Compound; Symmetry; Case; Functional; Remark; Result; measured
AlCu(11-20); R-3m; t_film = 8.3 Å; vdW-DF; -; DOS near EF (about ±0.2 eV) 0.409 states/eV per atom; -
B3As2Sb(1 0 0); Imm2; t_film = 3.5 Å; PBE; -; electron affinity 3.99 eV; -
Nb6PbSi; Pm-3; -; PBEsol; doubtful: the cell and its end members may not have kept one structure; E_mix (ref. Nb3Si and Nb3Pb, both Pm-3n) 31.21 meV/atom; -
Fe4CoPt2Ni; Amm2; -; PET-OMat-S (machine-learned potential); -; E_form -0.13 eV/atom; -
SiGe(1 0 0); Pmna; H-terminated 6.0 Å slab; HSE06@PBE; -; calculated minimum vertical band gap 2.053 eV; -
LiSb; P4/mmm; neutral antimony interstitial (Sb_i), supercell size: 32 atoms; r²SCAN; -; maximum atomic displacement in the host lattice 0.963 Å; -
Hf3ZrSSe7; Cm; -; PBE+D3(BJ); -; "lattice constant a 12.09 Å; unit cell dimension b 7.411 Å; lattice parameter c 8.816 Å; crystal density 6.997 g/cm³; nearest-neighbor distance averaged over all atoms 2.624 Å; conventional unit cell angle β 133.3 deg"; -
WMoS2Se2; Pm; sheet, 1 layer; HSE06@PBE; -; calculated E_gap 2.10 eV; WMoS2Se2 (alloy, P63/mmc): optical gap = 1.74 eV (nanostructure, UV-Vis absorbance)
NbMoSe3Te; P3m1; scandium substitutional on niobium (ScNb), sublattice concentration 1/4; rev-vdW-DF2; -; energy of substitution -0.72 eV; -
AlBP2(1 0 0); C2/m; t_film = 17.7 Å; r²SCAN; -; workfunction 5.32 eV; -
La2YLuO6; P3m1; (11-20) surface, 3.8 Å film; PBE; -; VBM depth below vacuum 4.48 eV; -
Bi2LaFeO6; R3; -; PET-OMat-S (machine-learned potential); -; "frequency of the highest optical mode at Γ in the computed cell 554.4 cm^-1; E_mix (ref. BiFeO3 and BiLaO3, both R3c) 53.89 meV/atom"; -